{"formula": "SnSi5", "sg": "I-4m2", "xc": "PET-OMAD-S (machine-learned potential)", "isotropic shear modulus μ (Hill approximation) [GPa]": 37.82, "E_VRH [GPa]": 97.39, "C11 [GPa]": 136.4, "C12 [GPa]": 38.08, "C13 [GPa]": 57.01, "C33 [GPa]": 111.2}
{"formula": "TiMo2", "sg": "I4/mmm", "xc": "DFT (PBEsol)", "remark": "doubtful", "ρλ product along [001] [10⁻¹⁶ Ω m²]": 13.77}
{"formula": "GaB2N2P", "sg": "I-4m2", "xc": "DFT (PBE)", "remark": "doubtful", "electron effective mass m* [m0]": 0.42}
{"formula": "ScAuGe", "sg": "P6_3mc", "xc": "DFT (PBE)", "volume per atom [Å³ per atom]": 19.0, "measured": "volume = 18.34 Å³/atom (diffraction)"}
{"formula": "rutile-type OsO2", "case": "ε_biax = -4.5% in the (110) plane", "xc": "DFT (PBEsol)", "out-of-plane strain ε⊥ for the (110) orientation [%]": 2.650}
{"formula": "Hf2ZrTaN4", "sg": "I-4m2", "xc": "WC", "volume per atom [Å³ per atom]": 11.3}
{"formula": "Na3LiO2", "sg": "Pn-3m", "xc": "r2SCAN meta-GGA", "computed Eg [eV]": 3.08}
{"formula": "bromellite (BeO)", "xc": "PET-OMAD-S (machine-learned potential)", "κl,avg (300 K) [W/mK]": 346.6, "κL (⊥ c, 300 K) [W/mK]": 347.9, "κph ∥ c at 300 K [W/mK]": 344.0, "average κL at 300 K (isotopically pure) [W/mK]": 353.6, "measured": "thermal conductivity = 260 W/(m K) (wurtzite), thermal conductivity = 370 W/(m K) (bromellite, in the basal plane), thermal conductivity = 250 W/(m K) (substrate)"}
{"formula": "TaCu2Ga", "sg": "Fm-3m", "xc": "DFT (PBEsol)", "bulk modulus K [GPa]": 176}
{"formula": "MgZnSe2", "sg": "P3m1", "case": "+1% biaxial strain in the (0001) plane", "xc": "DFT-LDA", "directionally averaged hole effective mass (harmonic mean) [m0]": 0.379}
{"formula": "rock salt ZrC", "sg": "Fm-3m", "xc": "DFT (PBEsol)", "volume per atom [Å³ per atom]": 12.7, "measured": "volume = 12.98 Å³/atom (298 K, diffraction)"}
{"formula": "B2 NiAl", "sg": "Pm-3m", "xc": "r2SCAN+rVV10", "D(E) averaged from about 0.2 eV below to about 0.2 eV above EF [states/eV per atom]": 0.399, "⟨vF⟩ [10⁵ m/s]": 7.224}
{"formula": "NbAl", "sg": "I4_1/amd", "xc": "DFT (PBE)", "remark": "doubtful: it includes the strain energy of another functional's geometry", "formation energy per atom [eV atom⁻¹]": -0.25}
{"formula": "ferroelectric NaNO2", "xc": "HSE06@PBE", "computed Eg [eV]": 4.35, "measured": "optical gap = 3.14 eV (single crystal, 298 K, approximate, optical absorption edge)"}
{"formula": "HfMoC", "sg": "R3m", "xc": "DFT (PBEsol)", "lowest zone-center optical phonon frequency (negative if imaginary) [cm-1]": 164.0}
{"formula": "VAlN2", "sg": "P-4m2", "xc": "DFT (PBEsol)", "remark": "without LO-TO splitting", "ω_max(Γ) [cm-1]": 615}
{"formula": "CuRh", "sg": "P4/mmm", "xc": "DFT (PBEsol)", "volume per atom [Å³ per atom]": 12.6}
{"formula": "Ta4As3P", "sg": "C2", "xc": "PET-OMAD-S (machine-learned potential)", "volume per atom [Å³ per atom]": 16.7}
{"formula": "Ti2HfC2N", "sg": "I4mm", "xc": "DFT-LDA", "formation energy per atom [eV atom⁻¹]": -1.34}
{"formula": "rock-salt ScSe", "sg": "Fm-3m", "xc": "DFT-LDA", "formation energy per atom [eV atom⁻¹]": -1.75}
{"formula": "W3Ti2", "sg": "I4/mmm", "xc": "DFT (PBEsol)", "theoretical density [g/cm^3]": 13.60, "average nearest-neighbor distance ⟨dNN⟩ [angstrom]": 2.701, "a [angstrom]": 3.149, "length of lattice vector c [angstrom]": 15.94, "mean distance d_avg of the 8 nearest atoms from the Ti site [angstrom]": 2.772}
{"formula": "Ag", "sg": "Fm-3m", "case": "ε_biax = +1.5% in the (001) plane", "xc": "DFT (PBEsol)", "D(E) averaged from about 0.2 eV below to about 0.2 eV above EF [states/eV per atom]": 0.265, "⟨vF⟩ [10⁵ m/s]": 14.09, "direction-averaged Drude plasma frequency [eV]": 9.176, "bare in-plane plasma frequency ωp,ab [eV]": 9.184, "Drude ħω_p (c-axis component) [eV]": 9.160, "ρ0λ averaged over transport directions [10⁻¹⁶ Ω m²]": 8.373, "measured": "unstrained Ag (Fm-3m): plasma energy = 9.2 eV (optical constants), plasma energy = 8.81 eV, plasma energy = 9.2 eV (Drude plasma energy)"}
{"formula": "zinc-blende InP", "sg": "F-43m", "case": "at 4 GPa", "xc": "PET-OMAD-S (machine-learned potential)", "bulk modulus K [GPa]": 84, "measured": "InP (F-43m) at ambient pressure: bulk modulus = 71 GPa (from measured elastic constants)"}
{"formula": "Li5Sn2", "sg": "R-3m", "xc": "DFT-LDA", "D(E) averaged from about 0.2 eV below to about 0.2 eV above EF [states/eV per atom]": 0.162}
{"formula": "wurtzite CdS", "sg": "P63mc", "xc": "PET-OMAD-S (machine-learned potential)", "κl,avg (300 K) [W/mK]": 14.71, "κL (⊥ c, 300 K) [W/mK]": 13.98, "κph ∥ c at 300 K [W/mK]": 16.18, "average κL at 300 K (isotopically pure) [W/mK]": 15.49, "measured": "thermal conductivity = 0.2 W/(cm K) (300 K), thermal conductivity = 14 W/(m K) (greenockite, in the basal plane), thermal conductivity = 16 W/(m K) (greenockite, along c)"}
{"formula": "rhombohedral Al4C3", "sg": "R-3m", "case": "under uniaxial strain of +2.4% in the [0001] direction, other dimensions fixed", "xc": "r2SCAN meta-GGA", "strain-induced change in total energy [meV atom⁻¹]": 7.488, "applied uniaxial stress (σ > 0 for tension) [GPa]": 8.689}
{"formula": "TiMo2Al", "sg": "P4/mmm", "xc": "r2SCAN meta-GGA", "bulk modulus K [GPa]": 167}
{"formula": "D022 TaAl3", "xc": "DFT (PBE)", "volume per atom [Å³ per atom]": 15.9, "measured": "volume = 15.75 Å³/atom (293 K, diffraction)"}
{"formula": "rock salt CdO", "case": "pressurized to 4 GPa", "xc": "DFT (PBE)", "volume per atom [Å³ per atom]": 13.4, "measured": "CdO (Fm-3m) at ambient pressure: volume = 12.95 Å³/atom (diffraction)"}
{"formula": "rock salt SrS", "sg": "Fm-3m", "case": "biaxially strained by +3.6% in the (001) plane, cell otherwise fixed", "xc": "GLLB-SC", "directionally averaged hole effective mass (harmonic mean) [m0]": 0.688}
{"formula": "MgAl2O4 spinel", "sg": "Fd-3m", "case": "under uniaxial strain of -3% in the [001] direction, other dimensions fixed", "xc": "DFT (PBEsol)", "strain-induced change in total energy [meV atom⁻¹]": 7.704, "applied uniaxial stress (σ > 0 for tension) [GPa]": -8.237}
{"formula": "InGaN2", "sg": "P3m1", "case": "ε_biax = -3% in the (0001) plane", "xc": "PET-MAD-S 1.6+D3(BJ) (machine-learned potential)", "strain-induced change in total energy [meV atom⁻¹]": 25.55, "direction-averaged in-plane stress σip (positive for tension) [GPa]": -10.75}